DFT results

| Crystal | Symmetry | Case | Method | Calculated min. direct gap [eV] | observed |
|---|---|---|---|---|---|
| rosiaite-type strontium metaantimonate | - | - | PBEsol | 3.237 | - |
| wurtzite beryllia | P63mc | at a pressure of 3 GPa | LDA | 8.181 | BeO (P63mc) at ambient pressure: band gap 10.5 eV (300 K, average over anisotropy) |
| MgO (magnesia) | - | sheared by +1.12% between the [001] and [110] axes | r2SCAN+D4 | 5.777 | unstrained MgO (Fm-3m): band gap 7.8 eV |
| vacancy-ordered double perovskite cesium tin(IV) bromide | Fm-3m | - | SCAN | 1.775 | - |
| ZnO (zinc(II) oxide) | - | at a pressure of 6 GPa | HSE06@PBE | 2.662 | ZnO (P63mc) at ambient pressure: band gap 3.3 eV (298 K) |
| tetragonal ordered Sc0.5In0.5N | P-4m2 | - | r2SCANh | 3.005 | - |
| trigonal InAl2Sb3 | P3m1 | - | LDA | 0.810 | - |
| rhombohedral Ba2NCl | R-3m | - | HSE06@PBE | 1.957 | - |
| cubic Au2S (aurous sulfide) | Pn-3m | at a pressure of 2 GPa | PBE | 1.996 | - |
| 2H-germanium carbide | - | - | GW (G₀W₀@PBE) | 3.837 | - |
| BaAlGeH | P3m1 | +2% biaxial strain in the (0001) plane | HSE06@PBE | 1.530 | - |
| cuprite (dicopper oxide) | - | - | GW (G₀W₀@PBE) | 1.133 | band gap 2.17 eV (0 K) |